[DFT (r2SCAN)] B2MnNaO5 in No. 15: largest atomic moment = 3.24 μB, magnetisation = 0.00 T, lead of parallel spins over the best other order = -4 meV per magnetic atom
[GW (G0W0@r²SCAN)] RbS2Y in No. 166: calculated band gap = 4.07 eV [observed: RbS2Y (R-3m): optical gap = 4.04 eV (at room temperature, from photoluminescence excitation spectra, on an Eu-doped single crystal)]
[DFT (PBE)] AgAuF6 in P42/mcm: density = 6.05 g/cm³, energy above competing phases = 32 meV/atom, cohesive energy = 2.59 eV/atom
[r²SCAN+U+rVV10] Cs2PbCrCl6 in C2/c: density = 4.05 g/cm³, energy above competing phases = 15 meV/atom
[r²SCAN+rVV10] B3LiO5 in No. 4: volume = 9.1 Å³/atom [observed: B3LiO5 (Pna21): volume = 9.06 Å³/atom (298 K, diffraction)]
[DFT (PBE)] Gd3H11Li2Rb4 in No. 107: formation energy = -0.38 eV/atom
[DFT (r2SCAN)] groutite (HMnO2): density = 4.16 g/cm³, energy above competing phases = -22 meV/atom, cohesive energy = 4.52 eV/atom [observed: density = 4.2 g/cm³ (groutite, given as specific gravity)]
[r²SCAN+rVV10] CsCl-type LaTe: formation energy = -1.73 eV/atom [observed: LaTe (Fm-3m): formation enthalpy = -279.2 kJ/mol (298 K, Knudsen effusion mass spectrometry)]
[DFT (r2SCAN)] cubic double perovskite Ba2O6WZn: shear modulus = 61.9 GPa, Young's modulus = 162 GPa
[r²SCAN+rVV10] Bi2Te4V in No. 166: volume = 31.6 Å³/atom
[DFT (r2SCAN)] ThRhAsN in P4/nmm (remark: the magnetic order is undecided): largest atomic moment = 0.25 μB, magnetisation = 0.05 T, size of the spin polarisation at Fermi level = 43 %, lead of parallel spins over the best other order = 0.0 meV per magnetic atom
[r²SCAN+U] cubic perovskite F3NiTl in No. 221: formation energy = -2.18 eV/atom